Computed values

- monoclinic Na2ZnO2 (No. 14): HSE06 calculated Eg 3.12 eV
- monoclinic La2Co2Zn2C (No. 12): r2SCAN calculated Eg 0.00 eV
- La5Cu6O4S7 (Imma): HSE06 calculated Eg 0.00 eV [expt.: optical gap = 2.0 eV (orthorhombic layered oxysulfide, powder, 298 K, diffuse reflectance)]
- ScMg2Co (P4mm): r2SCAN calculated Eg 0.00 eV
- epsilon-Bi2O3 (Pccn): HSE06 calculated Eg 3.27 eV [expt.: Bi2O3 (α): band gap = 2.85 eV (indirect)]
- monoclinic C10H9NO (No. 4): HSE06 calculated Eg 4.27 eV
- orthorhombic ZrSeS (No. 31): HSE06 calculated Eg 1.22 eV [expt.: ZrSeS (P-3m1): band gap = 1.46 eV (single crystal, n-type, approximate)]
- BaY2F8 (C2/m): HSE06 calculated Eg 9.50 eV
- tetragonal LaCu2GaP (No. 107): r2SCAN calculated Eg 0.00 eV
- tetragonal ScVCu4Al2 (No. 141): r2SCAN calculated Eg 0.00 eV
- monoclinic Ca3ThPu2N6 (No. 12): HSE06 calculated Eg 1.32 eV
- monoclinic Bi2MnBr8 (No. 12): r2SCAN+U+rVV10 calculated Eg 2.42 eV